Simulation summary

According to r2SCAN meta-GGA, ThFe4Si4 in I4/mmm, #139 has a largest atomic moment of 0.70 μB, a magnetisation of 0.00 T, a size of the spin polarisation at Fermi level of 0.0 % and a lead of parallel spins over the best other order of -145 meV per magnetic atom.
At the r2SCAN meta-GGA level, Zr2Pt3Si in R-3m, #166 shows a largest atomic moment of 0.38 μB, a magnetisation of 0.14 T, a size of the spin polarisation at Fermi level of 30 % and a lead of parallel spins over the best other order of 3 meV per magnetic atom.
At the r2SCAN+rVV10 level, MnTi2O4F3 in Pmmm, #47 shows a largest atomic moment of 3.15 μB, a magnetisation of 0.39 T, a size of the spin polarisation at Fermi level of 76 % and a lead of parallel spins over the best other order of 5 meV per magnetic atom.
At the r2SCAN meta-GGA level, BaLaCo4As4 in P4/mmm, #123 (remark: the magnetic order is undecided) shows a largest atomic moment of 0.99 μB, a magnetisation of 0.00 T, a size of the spin polarisation at Fermi level of 0.0 % and a lead of parallel spins over the best other order of -1 meV per magnetic atom.
At the r2SCAN+U level, thortveitite-type Cr2P2O7 shows a largest atomic moment of 3.12 μB, a magnetisation of 0.00 T and a lead of parallel spins over the best other order of -7 meV per magnetic atom.
According to r2SCAN+U, La2NiFeO6 in Pmma, #51 (remark: the magnetic order is undecided) has a largest atomic moment of 3.75 μB, a magnetisation of 0.59 T, a size of the spin polarisation at Fermi level of 100 % and a lead of parallel spins over the best other order of 4 meV per magnetic atom.
When UCoAs2 (P4/nmm) is measured, the saturation moment per atom is 0.45 μB. According to r2SCAN meta-GGA, UCoAs2 in P4/nmm (remark: the magnetic order is undecided) has a largest atomic moment of 2.00 μB, a magnetisation of 0.09 T, a size of the spin polarisation at Fermi level of 49 % and a lead of parallel spins over the best other order of -82 meV per magnetic atom.
According to r2SCAN meta-GGA, CrNi3B4 in Pm has a largest atomic moment of 0.33 μB, a magnetisation of 0.06 T and a size of the spin polarisation at Fermi level of 39 %.